B2 MnNi (Pm-3m), (110) surface by RPBE → RPBE-calculated carbon adsorption energy ΔE_C* 2.31 eV
Ba17Cr12SnS36 (P1, No. 1), (10-1) slab by r2SCAN meta-GGA (remark: may be polar) → specific surface energy 0.62 J/m2
CaAg2Te2 (P-3m1, No. 164) by QSGW with the vertex → fundamental gap from vertex-corrected quasiparticle self-consistent GW 2.15 eV, Eg^dir (QSGW + vertex) 2.15 eV
Ba2SrTeO6 (R-3, No. 148) by an estimate of Ce³⁺'s light (r2SCAN+U ΔSCF and a learned potential's force constants) → Ce(III) luminescence Stokes shift (est.) 0.40 eV, estimated spectral width of each of the two luminescence bands of trivalent cerium at 300 K 285 meV
RhSbAs (P2_1/c, No. 14), (010) slab by r2SCAN+rVV10 → specific surface energy 1.38 J/m2
Ba4Zn3Al (Pmm2), (001) surface by RPBE (remark: on the first side of (001), N next to Ba, H to Ba and Zn) → RPBE activation energy for NH3 dissociation from the gas phase 0.60 eV, dissociation barrier of adsorbed NH3 (RPBE) 0.99 eV, RPBE transition-state energy for NH3 dissociation 0.598 eV, RPBE dissociative adsorption energy of NH3 (adjacent fragments) -1.15 eV
Co2CuSn (I4/mmm, No. 139) by r2SCAN meta-GGA → calculated density 9.38 g/cm3, formation energy with respect to competing phases 190 meV per atom, atomisation energy per atom 3.96 eV per atom, Fermi-level density of states 0.57 per eV per atom
Ga4V2O9 (P-3c1, No. 165) by a search for hops corrected in HSE06 (with a learned potential, which alone relaxed some or all structures) → HSE06 diffusion barrier for interstitial hydrogen along the most favourable path 0.774 eV
Ba24MnSi7O40 (I-4m2, No. 119), (112) slab by r2SCAN meta-GGA → specific surface energy 1.93 J/m2
CrSiTe3 (R-3, No. 148) by r2SCAN+rVV10 → V/N 27.9 Å³ per atom
Zn3BeS4 (R3m) by a hybrid's calculation of manganese's light (HSE06 ΔSCF on r2SCAN+U's structure, scaled to measurement) → Mn²⁺ emission energy 2.031 eV
SrRhSi2 (P21/m) by r2SCAN meta-GGA → V/N 19.3 Å³ per atom
K3TaSe4 (I-43m, No. 217) by r2SCAN+rVV10 → degree of elongation of the equilibrium particle shape 1, degree of flatness of the equilibrium particle shape 1, mean specific surface energy of the Wulff polyhedron 0.313 J/m2, formation energy ΔEf for a 5 nm crystallite -1.216 eV per atom
Zr2SeS2 (C2/m, No. 12), (001) slab by r2SCAN meta-GGA → specific surface energy 0.57 J/m2
G-Pr2Si2O7 by HSE06 (on a learned potential's structures, which DFT didn't relax again where its forces were small, with any size correction from that potential's own relaxations, and in HSE06's lattice) → HSE06 diffusion barrier for interstitial copper along the most favourable path 0.186 eV
Zn16Ta7SbN24 (Pm, No. 6) by r2SCANh → heat of formation -0.61 eV per atom